Calculated properties

We ran DFT-r2SCAN on cubic mercury monoxide (HgO) in F-43m and found that its V/N is 18.0 Å^3/atom. When HgO (Imm2) is measured, the volume is 16.13 Å³/atom (diffraction). We ran PBE+U on monoclinic Co1 Ni1 O4 Si1 in P21/c and found that its maximum local spin moment is 2.750 μ_B. When stannite Cu2CoSiS4 (-0.8% isotropic strain within the (001) plane) is calculated with optB88-vdW, the magnetization M is 0.00 μB/atom. We ran BLYP on a sheet of InF2 and found that its E_vac − E_F is 4.85 eV. We ran DFT-PBEsol on orthorhombic O1 Os1 Sn1 in Pmn21 (-1.2% isotropic strain within the (001) plane) and found that its a-axis lattice constant is 2.860 Å, its b-axis lattice constant is 5.075 Å, its cell length c is 6.515 Å, its density ρ is 11.41 g cm⁻³, its mean nearest-neighbor separation is 2.097 Å and its minimum first-shell coordination distance d_min of O is 2.040 Å. We ran DFT-PBE on cubic Cd1 Cs2 F6 Mo1 in Fm-3m and found that its density ρ is 3.906 g cm⁻³, its mean nearest-neighbor separation is 2.401 Å, its a-axis lattice constant is 10.00 Å and its average Cd-site bond length (6 nearest neighbors) is 3.024 Å. When monoclinic Co5 Fe8 Ni3 in P2/m (-1.6% isotropic strain within the (001) plane) is calculated with MACE-MPA-0 (machine-learned potential) (remark: doubtful: it relaxed to a cell whose proportions differ from the given one's by over 8%), the strain energy per atom is 3.900 meV per atom and the mean in-plane stress σ_∥ (positive = tensile) is -3.137 GPa. When rhombohedral barium metatitanate is calculated with DFT (LDA), the shear modulus (VRH average) is 70.42 GPa, the polycrystalline Young's modulus (Hill) is 181.6 GPa, the second-order elastic constant C11 is 297.4 GPa, the second-order elastic constant C12 is 93.04 GPa and the second-order elastic constant C13 is 56.48 GPa. Measurements on BaTiO3 (P4mm) find a Young's modulus of 110 GPa (ceramic, poled). Measurements on BaTiO3 (tetragonal, P4mm) find a shear modulus of 67 GPa (polycrystal, 293 K, isotropic average from single-crystal data). We ran DFT-r2SCAN on Ta4AlC3 MAX phase (-1.2% isotropic strain within the (0001) plane) and found that its V/N is 12.6 Å^3/atom. In experiments on unstrained Ta4AlC3 (P63/mmc), the volume is 12.64 Å³/atom (293 K, diffraction). We ran DFT-PBE on zinc-blende cadmium(II) telluride in F-43m and found that its theoretical smallest valence-to-conduction band gap at the same k-point is 0.612 eV. Measurements on it find a band gap of 1.5 eV (sphalerite, at Γ). We ran LAK on rhombohedral Al1 Cd1 In1 O4 in R3m ((0001) in-plane biaxial strain of +1.5%, no out-of-plane cell relaxation) (remark: doubtful) and found that its hole effective mass (harmonic mean over directions) is 3.697 m_e. We ran DFT (LDA) on cubic Ag1 Zr1 in Pm-3m and found that its V/N is 19.0 Å^3/atom. Experiment gives Ag1 Zr1 (P4/nmm) a volume of 19.85 Å³/atom (diffraction). We ran PET-OMat-S (machine-learned potential) on rhombohedral Co3 Pt1 Si4 in R3 and found that its V/N is 11.8 Å^3/atom. When cubic As1 Hf1 in Fm-3m is calculated with RPBE, the V/N is 20.7 Å^3/atom. We ran DFT-PBEsol on LiInCo4Se8 in F-43m and found that its K_0 is 81 GPa. We ran rigid-ion Morse (force field) on orthorhombic Ba1 O2 Sr1 in Imma (P-1 ordering) and found that its V/N is 18.9 Å^3/atom.